Calculated properties

(110) Pb2SSe surface (space group I4_1/amd), t_film = 4.2 Å by TASK -> CBM depth below vacuum 2.19 eV
ST12 Si by optB88-vdW -> absorption edge at α = 10 μm⁻¹ 1.813 eV, reflectivity R(λ = 589 nm) 58.90 %, real part of the complex refractive index at 589 nm 7.102, imaginary part of the refractive index at 589 nm 1.863, real part of the complex refractive index at 193 nm 0.753, imaginary part of the refractive index at 193 nm 2.708 [observed: Si (Fd-3m): refractive index = 3.5 (typical value)]
Mg6RhAg (space group C2/m), Zn_Mg defect (13-fold site), site fraction 1/24 by HSE06 -> density of states within about 0.4 eV of the Fermi energy 0.281 states/eV per atom
MnRhAsO (space group P4/nmm) by PBEsol+DMFT -> max. long-lived d moment (PM state) 4.661 μB, largest equal-time local magnetic moment of any d shell 4.695 μB
Ta6Ru7 (space group R-3m) by PET-MAD-S 1.6 (machine-learned potential) (remark: without LO-TO splitting) -> highest phonon wavenumber at q = 0 (without LO–TO splitting) 327 cm-1
Ba2Sc2O5 (space group Ima2) by HSE06 -> calculated max. energy gap near EF 4.207 eV, calculated HOMO-LUMO gap 4.207 eV
(100) Ti2RuCoSi2 surface (space group Pmn2_1), t_film = 7.6 Å by PET-OMat-S (machine-learned potential) -> surface energy per unit area 2.39 J/m^2
(010) TlTaSe3 surface (space group Pnma), t_film = 3.6 Å by HSE12 -> CBM depth below vacuum 4.65 eV
CsZnInCl6 (space group P312), F_i× defect, 27 atoms/cell by HSE06 -> calculated HOMO-LUMO gap 2.366 eV, total spin magnetic moment of the cell 1 μB, maximum site-projected spin moment 0.538 μB
HfRh6Si4 (space group P-6m2), Vac_Si× defect (9-fold site), 33-atom supercell, referenced to the pure elements by TM (remark: doubtful: it includes the strain energy of another functional's geometry) -> formation energy 4.29 eV
BaPtPdAl2 (space group Cmme), (110) surface, 6.7 Å film by HISS (remark: doubtful) -> density of states within about 0.2 eV of the Fermi energy 0.404 states/eV per atom
AgCdHgAlS4 (space group Ama2) by HSE06 -> calculated band gap 1.79 eV
Sc4Al3N7 (space group Cm), Vac_Sc× defect (site 1 of 4), 42 atoms/cell by HSE06 (remark: doubtful: a hybrid seldom loses a moment, so this one has probably kept a false state from its start) -> calculated max. energy gap near EF 1.922 eV, calculated HOMO-LUMO gap 0.000 eV, total spin magnetic moment of the cell 0.000 μB, maximum site-projected spin moment 0.164 μB
Sc5CuSe6S2 (space group R3m) by B1WC -> calculated band gap 1.98 eV
CsRbAu2 (space group Amm2), (010) surface, 12.3 Å film by PBEsol -> surface energy per unit area 0.33 J/m^2
Al2PAs (space group Pca2_1) by r²SCAN -> calculated max. energy gap near EF 1.109 eV, calculated HOMO-LUMO gap 1.109 eV
Sc4InAl2N7 (space group Cm), Vac_N× defect (site 3 of 7), 42-atom supercell, referenced to the pure elements by SevenNet-0 (machine-learned potential) -> formation energy 3.65 eV
(110) Cs3BAs2 surface (space group C2/c), t_film = 13.5 Å by HSE06 -> IP 2.78 eV
(111) VPd3 surface (space group Pm-3m), t_film = 8.9 Å by PBEsol (remark: doubtful: the cell isn't fully relaxed) -> E_vac − EF 5.10 eV
(10-10) ReO3 surface (space group P6/mmm), t_film = 6.2 Å by vdW-DF-cx -> E_vac − EF 6.41 eV [observed: ReO3 (Pm-3m): work function = 6.75 eV (film, polycrystalline)]
BaPd2Al5 (space group Immm) by MACE-MPA-0 (machine-learned potential) -> average volume per atom 20.0 A^3/atom
Mn2V2O7 (space group P-1), neutral vanadium on the Mn site, 66 atoms/cell by HSE06 (remark: doubtful) -> calculated max. energy gap near EF 1.090 eV [observed: undoped Mn2V2O7 (beta, monoclinic thortveitite-like, C2/m): band gap = 1.75 eV (powder, UV-vis diffuse reflectance)]
BaSrRu2O6 (space group P6_3/mmc) by PBEsol+DMFT -> max. long-lived d moment (PM state) 0.710 μB, largest equal-time local magnetic moment of any d shell 1.666 μB, quasiparticle mass enhancement 1.791
(110) Ba2SrCl6 surface (space group Immm), t_film = 8.2 Å by HISS (remark: doubtful: it includes the strain energy of another functional's geometry) -> surface energy per unit area 0.19 J/m^2
Ta3Mo2Fe (space group P4/mmm) by PET-OMat-S (machine-learned potential) -> lowest optical phonon frequency at Γ (imaginary shown as negative) 66.49 cm-1
LaYNi4Sn2 (space group P-6m2) by vdW-DF2 -> calculated band gap 0.00 eV
Li2CoCrO4 (space group P2/m) by HSEsol -> calculated max. energy gap near EF 3.550 eV, calculated HOMO-LUMO gap 3.550 eV, maximum site-projected spin moment 2.536 μB
Y6Co3Pd2AuC3 (space group C2/m) by PET-OMat-S (machine-learned potential) -> formation energy -0.60 eV/atom
(010) La6Co2N surface (space group C2/m), t_film = 7.7 Å by HSE06 -> density of states within about 0.2 eV of the Fermi energy 0.918 states/eV per atom
Co2Pt3NiCuAu (space group P-1) by MACE-MPA-0 (machine-learned potential) -> B0 204 GPa
LiCdI3 (space group C2/m), sheet, 1 layer by LDA -> CBM depth below vacuum 3.68 eV
Sc3RhAu2 (space group P4/mmm), neutral Sc vacancy (next to 4 Au, 4 Rh and 6 Sc), 24-atom cell, from the pure elements by SCAN+rVV10 (remark: doubtful: it includes the strain energy of another functional's geometry) -> formation energy 3.60 eV